Calculated properties

| crystal | symmetry | system | theory | remark | mean atomic volume [Å³ per atom] | lab value |
|---|---|---|---|---|---|---|
| Sc5GeSeS4 | C2/m | +2.4% biaxial strain in the (010) plane | HSE06 | - | 21.0 | - |
| C3H12AlN | R3m | - | rVV10 | - | 9.0 | - |
| WC-type MoC | - | -2% uniaxial strain along [1-100] | r²SCAN | - | 10.2 | - |
| Mo1 Se4 Ti1 | Cm, no. 8 | - | HSE06+D3(BJ) | - | 19.2 | - |
| Mo1 Se6 V1 W1 | P3m1, no. 156 | - | r²SCAN+rVV10 | - | 20.6 | - |
| pyrochlore Bi2Ir2O7 | - | - | LDA | - | 12.0 | - |
| Ta5Pd2 | I4/mmm | +2.4% uniaxial strain along [100] | r²SCAN | - | 17.2 | - |
| In1 N3 W1 | Pmc21, no. 26 | +1% biaxial strain in the (001) plane | PBEsol | - | 12.4 | - |
| alpha-CF4 | - | at 2 GPa | HSE06+D3 | doubtful: two programs disagree under rVV10 | 11.3 | CF4 (C2/c) at ambient pressure: volume 13.32 Å³/atom (diffraction) |
| NaCl-type GaN | - | - | PET-OMat-S (machine-learned potential) | - | 9.8 | GaN (P63mc): volume 11.52 Å³/atom (diffraction) |
| C2 Pb1 Si7 | Imm2, no. 44 | - | optB88-vdW | - | 16.4 | - |
| Cs2K2ZnBi2 | R-3m | - | rVV10 | - | 48.2 | - |
| Cd1 O4 S1 | C2/c, no. 15 | - | SevenNet-0 (machine-learned potential) | - | 14.8 | Cd1 O4 S1 (Pmn21): volume 12.12 Å³/atom (diffraction) |
| Ag2 S1 Se5 Ta2 | Cm, no. 8 | +2% uniaxial strain along [010] | r²SCAN | - | 21.2 | - |
| Au5Co | Cmmm | - | PBEsol | - | 16.1 | - |
| body-centered cubic V | - | +1% biaxial strain in the (111) plane | MEAM (force field) | - | 14.0 | unstrained V (Im-3m): volume 13.72 Å³/atom (diffraction) |
| Co1 Pd2 Si4 Ti2 | P-3m1, no. 164 | +1.6% uniaxial strain along [11-20] | r²SCAN | - | 15.5 | - |
| NaCl-type SnS | - | at 1.5 GPa | PET-MAD-S 1.6 (machine-learned potential) | - | 24.1 | SnS (Fm-3m) at ambient pressure: volume 24.39 Å³/atom (diffraction) |
| C16 F8 I2 | P21/c, no. 14 | at 4 GPa | PET-MAD-S 1.6+D3(BJ) (machine-learned potential) | doubtful: it relaxed to a cell whose proportions differ from the given one's by over 8% | 12.5 | C16 F8 I2 (P21/c) at ambient pressure: volume 15.33 Å³/atom (123 K, diffraction) |
| Ni3 Pd8 Pt1 | P1, no. 1 | - | r²SCAN | - | 14.2 | - |
| MgCd5S4Te2 | P3m1 | - | HSE06 | - | 28.2 | - |
| Nb3Pt2 | I4/mmm | - | r²SCAN+SOC | - | 17.0 | - |
| Ba3 O24 Sr5 Ti8 | P4/mmm, no. 123 | +3% biaxial strain in the (110) plane | r²SCAN | - | 12.9 | - |
| RbAg2AuS2 | C2/m | C2/m order with 33% unlike pairs | MACE-MPA-0 (machine-learned potential) | - | 31.2 | - |